rhombohedral Sc6IrO12 (scandium iridium oxide) (R-3)
functional: r2SCAN+rVV10
theoretical widest gap near the Fermi level: 2.617 eV
theoretical gap between filled and empty levels: 0.857 eV

monoclinic HfCrS2Te2 (P2/m), 2D form, 1 layer thick
functional: HSE06 hybrid DFT
remark: doubtful: this k-mesh is coarse for a metal
work function: 5.74 eV

TiIrAu, (100) film, about 13 Å thick (on the ordered crystal's own axes), with Pt for the outermost Au
functional: vdW-DF3-opt1
work function: 5.00 eV

tetragonal NiHfAs2 (nickel hafnium arsenide) (P4/nmm)
functional: PBEsol+DMFT
theoretical band gap: 0.00 eV

La3IrPt (C2/m), Fe substituting for Pt, 1 in 6
functional: r2SCAN meta-GGA
lattice constant a: 15.18 Å
lattice constant b: 4.306 Å
lattice constant c: 9.830 Å
mean distance from the doped site to its 7 nearest neighbours: 2.981 Å
change in volume per atom: -1.157 %

NaCl-type lanthanum monotelluride
functional: DFT (PBEsol)
volume: 32.6 Å³/atom
observed: volume = 33.22 Å³/atom (diffraction)

WMoRh2 (Pmm2), neutral Mo vacancy, 32-atom cell, from the pure elements
functional: DFT (PBEsol)
formation energy: 3.01 eV

tetragonal Ti-Nb-Al compound TiNbAl6 (P4/mmm)
functional: r2SCAN meta-GGA
density: 4.038 g/cm³
mean distance to the nearest neighbour: 2.786 Å
mean distance from Ti to its 12 nearest neighbours: 2.792 Å
mean distance from Nb to its 12 nearest neighbours: 2.813 Å

CsCuF3 (I4/mcm), neutral Cu vacancy, 30-atom cell
functional: r2SCAN meta-GGA
density of states within about 0.4 eV of the Fermi level: 0.298 states/eV per atom

rhombohedral Zr3VTe8 (zirconium vanadium telluride) (R-3m), 2D form, 2 layers thick
functional: r2SCAN+D3(BJ)
remark: doubtful: the cells may be in different spin or electronic states, so their differences needn't come from the stated change
magnetic moment: 0.14 μB/atom

orthorhombic Ca-Pd-Cu-Al compound Ca2PdCuAl4 (Amm2)
functional: MACE-MPA-0 (machine-learned potential)
volume: 19.4 Å³/atom

hexagonal Sr-Cu-Bi compound SrCuBi (P-6m2)
functional: PET-OMAD-S (machine-learned potential)
formation energy: -0.50 eV/atom